Calculated properties

SevenNet-0 (machine-learned potential) gives GeTe2 (P41212) an atomic volume of 33.6 Å3/atom.
PBEsol predicts that Sn2AlTaO6 (R-3) has an atomic volume of 11.8 Å3/atom.
optPBE-vdW predicts that Ta2Zr3VN6 (P-6m2) has an atomic volume of 11.2 Å3/atom.
r2SCAN gives Ba2CuAgGe6 (Amm2) an atomic volume of 22.1 Å3/atom.
PBEsol+D3 gives F (R-3m) an atomic volume of 15.0 Å3/atom.
r²SCAN-L predicts that AuAg (Pmmn) has an atomic volume of 17.9 Å3/atom.
HISS gives Cu3Au-type VPt3 (-1.5% uniaxial strain along [001]) an atomic volume of 14.7 Å3/atom. When unstrained VPt3 (Pm-3m) is measured, the volume is 14.59 Å³/atom (diffraction).
HSE06 predicts that CdPb3Se3Te (R3m) has an atomic volume of 32.9 Å3/atom.
PET-OMat-S+D3(BJ) (machine-learned potential) gives ordered GaMo0.5W0.5O4F (P-4m2) (-0.8% uniaxial strain along [100]) an atomic volume of 13.4 Å3/atom.
r2SCAN predicts that Ca2PbSb2 (Immm) has an atomic volume of 30.3 Å3/atom.
PBEsol gives Ba10LaEu (I4/mmm) an atomic volume of 53.6 Å3/atom.
PBEsol gives Heusler Co2MnGa (Fm-3m) (+2% biaxial strain in the (111) plane) an atomic volume of 11.5 Å3/atom.